Simulation summary

Crystal & Symmetry & Case & Method & Remark & Result & experiment \\
\hline
Mg$_5$Zn & P$\bar{6}$2m & - & GGA-PBEsol & - & mass per unit volume 2.515 g/cm3; mean distance to the closest neighbouring atom 3.018 angstrom; cell parameter a 5.373 angstrom; unit cell dimension c 4.935 angstrom; average distance between Zn and its 12 nearest neighbours 3.056 angstrom; average distance between Mg and its 12 nearest neighbours 3.080 angstrom & - \\
As$_2$Nb$_3$P$_4$Ta$_3$ & Cm & - & r2SCAN meta-GGA & doubtful: it includes the strain energy of another functional's geometry & E$_{form}$ -0.94 eV atom⁻¹ & - \\
Lu2InAl2As & Amm2 & - & GGA-PBE & without LO-TO splitting & maximum zone-center phonon frequency (no LO-TO splitting) 280 cm-1 & - \\
fluorite-type NiSi$_2$ & - & - & RPBE & doubtful & density of states N(E) averaged over approximately E$_F$ ± 0.4 eV 0.273 states/eV per atom & - \\
As2SSe2 & Cm & - & PBE+D3(BJ) & - & cell parameter a 13.20 angstrom; length of lattice vector b 3.698 angstrom; unit cell dimension c 9.139 angstrom; mass per unit volume 5.091 g/cm3; mean distance to the closest neighbouring atom 2.460 angstrom; β angle of the conventional unit cell 96.20 degrees & - \\
MoS$_3$Se$_3$W$_2$ & Cm & 2D form, 1 layer & PBE+D3(BJ) & - & E$_{form}$ -0.69 eV atom⁻¹ & - \\
Be$_2$MgPb$_2$S$_5$ & C2/m & - & GGA-PBEsol & doubtful: it includes the strain energy of another functional's geometry & E$_{form}$ -0.65 eV atom⁻¹ & - \\
rutile-type O$_2$Zr & - & - & revPBE & - & calculated max. energy gap near E$_F$ 3.617 eV; calculated E$_{LUMO}$ − E$_{HOMO}$ 3.617 eV & O2Zr (P21/c): band gap = 5.5 eV \\
MoRu & P$\bar{6}$m2 & (11$\bar{2}$0) facet, 12.3 Å film & optB88-vdW & - & density of states N(E) averaged over approximately E$_F$ ± 0.2 eV 0.924 states/eV per atom & - \\
KPt$_2$Se$_3$ & R$\bar{3}$m & - & HSE06 hybrid DFT & - & calculated max. energy gap near E$_F$ 1.629 eV; calculated E$_{LUMO}$ − E$_{HOMO}$ 1.629 eV & - \\
AlAsGa$_2$P$_2$ & P3m1 & - & DFT-LDA & doubtful: it includes the strain energy of another functional's geometry & E$_{form}$ -0.42 eV atom⁻¹ & - \\
Al$_5$Cu$_2$Ni$_2$Pt & P3m1 & - & EAM (force field) & - & Hill-averaged shear modulus G$_H$ 17.41 GPa; Hill-averaged Young's modulus 48.90 GPa; C$_{11}$ 107.0 GPa; C$_{12}$ 90.93 GPa; C$_{13}$ 57.78 GPa; C$_{33}$ 139.9 GPa & - \\
AgPS3 & C2/m & (110) surface, 5.7 Å film & GGA-PBE & - & conduction band minimum below the vacuum level 4.18 eV & - \\
LaLi$_3$PSb & P3m1 & $\mathrm{Mg_{Li}}$ (next to 6 Li, 3 P and 3 Sb), 16.7% Mg & PBEsol+D3 & - & calculated E$_{LUMO}$ − E$_{HOMO}$ 0.000 eV & - \\
TaNbAl6 & C2/m & neutral Al vacancy (next to 8 Al, 1 Nb and 3 Ta), 24-atom cell & GGA-PBEsol & - & density of states N(E) averaged over approximately E$_F$ ± 0.4 eV 0.381 states/eV per atom & - \\
InSb-I & - & $\mathrm{Se_{Sb}}$, 1 in 16 & r²SCAN+rVV10 & doubtful & substitution energy -0.08 eV & - \\
rock-salt NZr & - & - & r2SCAN meta-GGA & - & VRH Poisson's ratio 0.249; polycrystalline longitudinal sound velocity 8.110 km/s; S-wave velocity of the polycrystalline material 4.690 km/s; Debye temperature from elastic wave velocities 675.9 K & Poisson's ratio = 0.25, Debye temperature = 515 K (calorimetric, heat capacity) \\
ZB AsGa & - & (110) facet, 16.0 Å film & AM05 & - & ionization potential (IP) 4.78 eV & ionisation energy = 5.47 eV ((110) face) \\
ScBiSb2Te6 & - & neutral Te vacancy (site 3 of 6) in a sheet, 20-atom cell & GGA-PBEsol & - & calculated max. energy gap near E$_F$ 0.298 eV; calculated E$_{LUMO}$ − E$_{HOMO}$ 0.298 eV & - \\
Fe$_2$O$_5$Sr$_3$ & Immm & (010) facet, 3.8 Å film & HSE06 hybrid DFT & - & magnetization M 0.80 μ_B/atom & - \\
C$_2$SiTi & P6$_3$mc & - & PET-OMat-S (machine-learned potential) & - & atomic volume 11.9 Å³ per atom & - \\
AsBGaSb & R3m & (11$\bar{2}$0) facet, 7.7 Å film & PET-MAD-S 1.6 (machine-learned potential) & - & surface energy γ 0.81 J/m2 & - \\
L12 Ni$_3$Si & - & neutral $\mathrm{H_{i}}$, 32-atom cell & TPSS & - & density of states N(E) averaged over approximately E$_F$ ± 0.4 eV 0.483 states/eV per atom & - \\
BaO$_3$Ti & Cmm2 & neutral $\mathrm{V_{O}}$ (5-fold site), under +2.4% of biaxial strain in the (110) plane, 40-atom cell & GGA-PBE & - & mean outward displacement of first-shell atoms from the defect site 0.358 angstrom; largest atomic shift in the host crystal 0.358 angstrom & - \\